- Ruddlesden-Popper Ba<sub>2</sub>PbO<sub>4</sub> [No. 139]: PBEsol atomic volume 18 Å^3/atom; vs experiment: volume 17.44 Å³/atom (diffraction)